Gd2LaAu4Al4 [Immm] | PBE+U | calculated k-mesh bandgap (can be wider than the actual bandgap, values under 0.1 eV given as 0) 0.00 eV
CaMgZn4As4 [P2/m], +2.25% shear, axes [100] and [010] | DFT-PBEsol | E_strained − E_unstrained 0.697 meV per atom | τ_shear 0.511 GPa
Sr3CdF8 [Pm-3m] | PET-MAD-S 1.6 (machine-learned potential) | arithmetic mean of the Voigt and Reuss shear moduli 31.62 GPa | E_Hill 83.92 GPa | stiffness matrix element C11 135.7 GPa | stiffness matrix element C12 53.48 GPa | stiffness matrix element C44 26.50 GPa | ν_VRH 0.327
CaZrPd4P4 [C2/m] | revTPSS (remark: doubtful: it includes the strain energy of another functional's geometry) | heat of formation -0.78 eV per atom
TaGe2Sb [R3m] | DFT (r2SCAN) | crystal density 8.958 g/cm^3 | mean nearest-neighbor separation 2.646 angstrom | unit-cell edge length a 3.727 angstrom | c 20.71 angstrom | average Ta-site bond length (7 nearest neighbors) 2.767 angstrom
trigonal Se [P3221], +1.6% biaxial strain in the (10-10) plane | PBEsol+D3(BJ) (remark: without LO-TO splitting) | highest Γ-point phonon frequency 189 1/cm; vs experimental value: unstrained Se (trigonal, P3121): highest zone-centre phonon 237 cm⁻¹ (A1 Raman)
cubic Laves phase SrPd2 [Fd-3m] | DFT-PBE | unit-cell edge length a 7.935 angstrom | crystal density 7.989 g/cm^3 | mean nearest-neighbor separation 2.967 angstrom; vs experimental value: a = 7.8 Å (Cu2Mg type (C15), X-ray diffraction), density 8.474 g/cm³ (Cu2Mg type (C15))
La2PN [P4/mmm] | DFT-PBE | atomic volume 23.5 A^3/atom
ordered Ge0.5Si0.5O2 [P2_1/c], under uniaxial strain of -0.5% in the [010] direction | DFT-PBEsol | longest Ge bond length in the first coordination shell 1.894 angstrom | average lateral strain 0.157 %
Ag8Cu7Al [P3m1], -0.75% uniaxial strain along [11-20] | EAM (force field) | atomic volume 15.1 A^3/atom
MgTiO3 [P4mm] | r2SCAN+D3(BJ)-ATM | lowest zone-center optical phonon frequency (negative if imaginary) 104.0 1/cm | orientationally averaged electronic relative permittivity εr,∞ 3.849 | isotropically averaged refractive index n(λ → ∞) 1.962 | birefringence Δn (ne − no) -0.051; vs experimental value: MgTiO3 (geikielite (hexagonal), R-3): refractive index 2.19 (mean index)
L11 PtCu [R-3m], under uniaxial strain of -1% in the [0001] direction | PET-OMat-S (machine-learned potential) | atomic volume 13.9 A^3/atom
Hf3SnO8 [Pm-3m] | DFT (r2SCAN) | electron effective mass m* 0.32 m0
TaW3C2N2 [Pmm2] | MACE-MPA-0 (machine-learned potential) (remark: without LO-TO splitting) | highest Γ-point phonon frequency 488 1/cm
Al [Fm-3m], at 12 GPa | DFT (r2SCAN) | unit-cell edge length a 3.855 angstrom | crystal density 3.129 g/cm^3 | mean nearest-neighbor separation 2.726 angstrom | minimum first-shell coordination distance d_min of Al 2.726 angstrom | longest Al bond length in the first coordination shell 2.726 angstrom | ΔV/V -9.759 %; vs experimental value: Al (Fm-3m) at ambient pressure: density 2.7 g/cm³ (cast); Al (fcc, Fm-3m) at ambient pressure: a = 4.04 Å (298 K)
CaPd [Pm-3m], in the unit cell of CaHg | DFT-PBEsol | mean nearest-neighbor separation 3.223 angstrom | average Pd-site bond length (8 nearest neighbors) 3.223 angstrom
CdZn6Se3Te4 [R3m] | LAK | calculated minimum direct energy gap 0.839 eV
layered hexagonal AlN [P63/mmc], +2.4% uniaxial strain along [0001] | DFT-PBE | average lateral strain -0.566 %
cubic perovskite BaNbO3, under uniaxial strain of +0.75% in the [110] direction | CHGNet 0.3.0 (machine-learned potential) | atomic volume 14.4 A^3/atom; vs experimental value: unstrained BaNbO3 (Pm-3m): volume 13.18 Å³/atom (diffraction)
cesium manganese triiodide (CsMnI3) [P6_3/mmc] | PET-OMat-S (machine-learned potential) | atomic volume 42.8 A^3/atom; vs experimental value: volume 40.42 Å³/atom (diffraction)
ordered InP0.5As0.5 [F-43m] | GFN1-xTB (tight binding) | K0 60 GPa
Ti4H5 [P-42m], -3% biaxial strain in the (001) plane | DFT-PBEsol | electronic DOS in a window of about ±0.2 eV centered on the Fermi energy 0.536 states/eV per atom | E_strained − E_unstrained 7.455 meV per atom | average in-plane stress (tensile positive) -5.013 GPa
In7Te10 [R32] | DFT-PBE | heat of formation -0.32 eV per atom
ordered In0.75Al0.25N [R3m], biaxially strained by +0.8% in the (0001) plane | DFT-PBE | strain perpendicular to the (0001) plane -0.440 %